KCo2O3 (R-3m, rhombohedral) / PBE+U / cell volume per atom: 14.6 Å^3/atom
Pb2ZrSnO6 (P4mm, tetragonal), -1% (110) biaxial strain / DFT (PBEsol) / theoretical band gap Eg: 2.32 eV
CoNi2Cu (P3m1, trigonal) / EAM (force field) / softest optical mode frequency at q = 0 (negative if unstable): 86.10 cm^-1
MnZn3 (P4/mmm, tetragonal) / DFT (PBEsol) / length of lattice vector a: 3.806 Å / c-axis lattice parameter: 3.610 Å / ρ_calc: 7.973 g cm⁻³ / mean NN distance: 2.623 Å
Y2Bi2SbCl (P3m1, trigonal) / r2SCAN+D3(BJ) / enthalpy of formation: -0.70 eV/atom
LaAlO3 (P3m1, trigonal) / DFT (PBEsol) / theoretical minimum vertical band gap: 2.434 eV [lab value: LaAlO3 (perovskite, R-3c): band gap 5.6 eV]
Ge4WZrO8 (P2/m, monoclinic) / DFT (PBEsol) / cell volume per atom: 13.7 Å^3/atom
cubic perovskite YAlO3 / DFT (PBEsol) / polycrystalline P-wave velocity: 8.694 km/s / S-wave velocity of the polycrystalline material: 5.203 km/s / Debye temperature derived from elastic moduli: 797.2 K [lab value: YAlO3 (perovskite structure, Pnma): longitudinal speed of sound 8.12 km/s (polycrystal), transverse speed of sound 4.57 km/s (polycrystal)]
Zr2CoGa8 (P4/mmm) / DFT (PBE) / net spin moment: 0.00 μB per atom
AgCuCl2 (R3m, rhombohedral), at p = 1.5 GPa / PET-OMAD-S (machine-learned potential) / softest optical mode frequency at q = 0 (negative if unstable): 18.33 cm^-1
GeTe3O (Cm) / r2SCAN+rVV10 / theoretical band gap Eg: 0.00 eV
PtZrSe4 (P-3m1, trigonal) / DFT-LDA / theoretical band gap Eg: 0.00 eV
rock-salt BaS (Fm-3m), +2% uniaxial strain along [001] / DFT (PBEsol) / ρ_calc: 4.347 g cm⁻³ / mean NN distance: 3.162 Å / minimum distance from S to its nearest neighbors: 3.162 Å / longest S bond length in the first coordination shell: 3.235 Å / mean lateral strain ε_lat: -0.279 % [lab value: unstrained BaS (Fm-3m): density 4.25 g/cm³ (given as specific gravity)]
wurtzite AlP, uniaxial strain ε = +2% along [11-20] / DFT-LDA / cell volume per atom: 20.2 Å^3/atom
PtSnWS6 (P3m1, trigonal) / r2SCAN+rVV10 / density of states N(E) averaged over approximately EF ± 0.2 eV: 0.159 states/eV per atom
CaPd2Si2 (I4/mmm) / DFT (PBEsol) / ρ_calc: 6.015 g cm⁻³ / mean NN distance: 2.563 Å / length of lattice vector a: 4.160 Å / c-axis lattice parameter: 9.863 Å / average Ca-site bond length (16 nearest neighbors): 3.200 Å [lab value: a = 4.22, c = 9.77 Å]